At the PBEsol level, θ-CuGa2 shows a unit cell dimension a of 2.822 Å and a c lattice constant of 5.742 Å. Measurements on it find a = 2.83, c = 5.84 Å (tetragonal, 3-atom cell).
According to PBEsol, a N-on-O substitution (4-fold site) in ordered Hg0.5Zn0.5O in R3m, no. 160 (25% N) has a unit cell dimension a of 3.285 Å, a c lattice constant of 17.89 Å, a mean dopant-site bond length (CN = 4) of 2.025 Å and a lattice volume change on a per-atom basis of -1.627 %.
At the rev-vdW-DF2 level, Cr substituting for Mo (next to 6 Se) in Mo2SSe3 in P3m1 (12.5% Cr) (remark: doubtful) shows a unit cell dimension a of 3.257 Å, a c lattice constant of 12.82 Å, a mean dopant-site bond length (CN = 6) of 2.456 Å and a lattice volume change on a per-atom basis of -0.969 %.
According to r2SCAN, MgSnN2 in R3m has a unit cell dimension a of 3.406 Å and a c lattice constant of 16.79 Å.
According to PBE, Sb substituting for Ge in alpha-GeTe in R3m (25% Sb) has a unit cell dimension a of 4.243 Å, a c lattice constant of 11.43 Å, a mean dopant-site bond length (CN = 3) of 3.092 Å and a lattice volume change on a per-atom basis of 5.558 %.
At the PBEsol level, gamma-HMnO2 in P21/c (remark: not the ground state) shows a unit cell dimension a of 5.254 Å, a lattice parameter b of 5.171 Å, a c lattice constant of 5.260 Å and a conventional unit-cell parameter β of 113.2 degrees. In experiments on it, a = 5.3, b = 5.278, c = 5.307 Å (on the paper's own axes).
At the PBE level, Hg2SSe in P3m1 shows a unit cell dimension a of 4.336 Å and a c lattice constant of 21.30 Å.
According to PBE, Zr substituting for Ti in TiFeSb in F-43m (1 in 8) has a unit cell dimension a of 5.998 Å, a mean dopant-site bond length (CN = 4) of 2.644 Å and a lattice volume change on a per-atom basis of 1.389 %.
At the r2SCAN level, a Br-on-S substitution (4-fold site) in covellite CuS (16.7% Br) shows a unit cell dimension a of 3.719 Å, a c lattice constant of 18.56 Å, a mean dopant-site bond length (CN = 4) of 2.759 Å and a lattice volume change on a per-atom basis of 10.53 %.
At the PBE level, ordered Ta0.25Nb0.75O2 in C2/m, no. 12 shows a unit cell dimension a of 9.937 Å, a lattice parameter b of 5.830 Å, a c lattice constant of 4.964 Å, a theoretical density of 6.787 g/cm3, an average distance from each atom to its closest neighbor of 2.028 Å and a conventional unit-cell parameter β of 90.06 degrees.
According to PBEsol, PtHgSn in F-43m has a unit cell dimension a of 6.409 Å, a theoretical density of 12.98 g/cm3, an average distance from each atom to its closest neighbor of 2.775 Å and a shortest interatomic distance d_min of 2.775 Å.
At the r2SCAN+D3(BJ) level, Hg2SO4 in P2/c, no. 13 shows a unit cell dimension a of 6.336 Å, a lattice parameter b of 4.389 Å, a c lattice constant of 8.367 Å, a theoretical density of 7.102 g/cm3, an average distance from each atom to its closest neighbor of 1.688 Å and a conventional unit-cell parameter β of 92.41 degrees. Experiment gives it a = 6.277, b = 4.429, c = 8.36 Å (single crystal, 295 K, single-crystal X-ray diffraction, on the paper's own axes).
At the PBEsol level, PtPdTe4 in P21/c shows a unit cell dimension a of 6.597 Å, a lattice parameter b of 6.587 Å, a c lattice constant of 6.567 Å, a theoretical density of 9.449 g/cm3, an average distance from each atom to its closest neighbor of 2.705 Å and a conventional unit-cell parameter β of 90.81 degrees.
At the PBE level, a Ge-on-Al substitution (site 2 of 2) in InGaAl2N4 in I-4, no. 82 (1 in 8) shows a unit cell dimension a of 4.631 Å, a c lattice constant of 9.159 Å, a mean dopant-site bond length (CN = 4) of 1.928 Å and a lattice volume change on a per-atom basis of 1.422 %.
At the PBE level, an As-on-P substitution (site 2 of 2) in ordered AlP0.5Sb0.5 in Ima2, no. 46 (1 in 8) shows a unit cell dimension a of 8.318 Å, a lattice parameter b of 8.335 Å, a c lattice constant of 11.74 Å, a mean dopant-site bond length (CN = 4) of 2.520 Å and a lattice volume change on a per-atom basis of 0.765 %.
At the PBEsol level, Pb2MgS2Se in P-3m1 (under +3% of biaxial strain in the (0001) plane (on the ordered crystal's own axes)) shows a unit cell dimension a of 4.154 Å and a c lattice constant of 9.820 Å.
According to PBE, CdSnO3 in C2/m, no. 12 (remark: doubtful) has a unit cell dimension a of 12.58 Å.
At the PBE level, HfZr4C2N3 in Cm, no. 8 shows a unit cell dimension a of 5.677 Å, a lattice parameter b of 3.276 Å and a c lattice constant of 13.51 Å.
At the PBE+D3(BJ) level, NbSSe in R3m, no. 160 shows a unit cell dimension a of 3.360 Å and a c lattice constant of 18.12 Å.
At the PBE+D3(BJ) level, a S-on-Te substitution in InNbSe2Te2 in P2/m, no. 10 (1 in 8) shows a unit cell dimension a of 6.072 Å, a lattice parameter b of 3.665 Å, a c lattice constant of 6.943 Å, a mean dopant-site bond length (CN = 3) of 2.574 Å and a lattice volume change on a per-atom basis of -1.354 %.
At the r2SCAN level, Pb6S5Se in P2/m, no. 10 shows a unit cell dimension a of 7.357 Å, a lattice parameter b of 4.249 Å and a c lattice constant of 10.41 Å.
According to PBE, a substitutional Sc dopant in Nb (1 in 32) has a unit cell dimension a of 3.315 Å, a mean dopant-site bond length (CN = 8) of 2.929 Å and a lattice volume change on a per-atom basis of 0.593 %.
At the PBEsol level, Ti2N2O in Cmc21, no. 36 shows a unit cell dimension a of 10.02 Å, a lattice parameter b of 5.979 Å, a c lattice constant of 5.423 Å, a theoretical density of 2.858 g/cm3, an average distance from each atom to its closest neighbor of 1.842 Å and a shortest interatomic distance d_min of 1.810 Å.
At the PBEsol level, ordered Mg0.75Zn0.25O in Pmmm, no. 47 shows a unit cell dimension a of 2.993 Å, a lattice parameter b of 4.224 Å and a c lattice constant of 5.973 Å.
According to PBE, Ge substituting for Bi in BiAl3O6 in R3 (1 in 4) has a unit cell dimension a of 5.106 Å, a c lattice constant of 13.53 Å, a mean dopant-site bond length (CN = 6) of 2.202 Å and a lattice volume change on a per-atom basis of -1.712 %.
At the PBEsol level, Ag shows a unit cell dimension a of 4.055 Å, a theoretical density of 10.75 g/cm3, an average distance from each atom to its closest neighbor of 2.867 Å and a mean Ag–neighbor distance (12 nearest neighbors) of 2.867 Å. As measured, it has a = 4.09 Å (fcc, 300 K, derived from recommended density) and a density of 10490 kg/m³, or 10.49 g/cm³ (>99% pure).
At the r2SCAN level, In substituting for Mo in Nb2MoCN2 in P-6m2 (1 in 4) shows a unit cell dimension a of 2.982 Å, a c lattice constant of 8.587 Å, a mean dopant-site bond length (CN = 6) of 2.298 Å and a lattice volume change on a per-atom basis of 2.132 %.
At the PBE+D3(BJ) level, Hf2S2TeSe in P3m1, no. 156 shows a unit cell dimension a of 3.691 Å and a c lattice constant of 24.35 Å.
At the PBE level, a C-on-N substitution (next to 3 Nb and 3 Ta) in TaNb2N3 in P-6m2, no. 187 (16.7% C) shows a unit cell dimension a of 2.969 Å, a c lattice constant of 8.635 Å, a mean dopant-site bond length (CN = 6) of 2.230 Å and a lattice volume change on a per-atom basis of 0.877 %.
At the r2SCAN level, a Se-on-Br substitution in RbSn2AsBr2 in P-6m2, no. 187 (1 in 8) shows a unit cell dimension a of 4.225 Å, a c lattice constant of 12.49 Å, a mean dopant-site bond length (CN = 6) of 3.271 Å and a lattice volume change on a per-atom basis of -0.721 %.
At the PBE level, a Mg-on-Na substitution in NaMnO2 in P2/c, no. 13 (1 in 8) shows a unit cell dimension a of 2.892 Å, a lattice parameter b of 6.249 Å, a c lattice constant of 5.643 Å, a mean dopant-site bond length (CN = 6) of 2.192 Å and a lattice volume change on a per-atom basis of -1.711 %.
According to PBE, a Ga-on-Be substitution in CsCl-type BeCo (1 in 16) has a unit cell dimension a of 2.614 Å, a mean dopant-site bond length (CN = 8) of 2.344 Å and a lattice volume change on a per-atom basis of 2.685 %.